Computed values

Crystal	Space group	System	Functional	Remark	Result	lab value
bismuth sulfide bromide	P21/m	-	DD-r2SCANH	-	computed Eg^dir 2.989 eV	BiSBr (Pnma): smallest direct gap 1.97 eV (nanostructure, diffuse reflectance)
CdZnGe2Sb4	I-4	-	HISS	-	computed Eg^dir 0.638 eV; harmonic mean of the directional hole effective masses 0.088 m0	-
CuAlCOCl4	P-1	+1% uniaxial strain along [100]	HSE06+D3(BJ)	doubtful: the cell may not be fully relaxed	computed Eg^dir 5.535 eV	-
ZrSi2C3	Imm2	uniaxial strain ∥ [010]: +3%, transverse dimensions constant	sX-LDA	-	computed Eg^dir 0.799 eV	-
BSeF	Amm2	-	mBJ	-	computed Eg^dir 4.010 eV	-
strontium hafnate	R-3c	-	TASK	-	computed Eg^dir 5.668 eV	SrHfO3 (Pnma): band gap 6.1 eV (film, spectroscopic ellipsometry)
MgZn5S6	P3m1	-	r2SCAN	-	computed Eg^dir 2.844 eV	-
K3NaTe4O10	Pm	-	AM05	-	computed Eg^dir 1.830 eV	-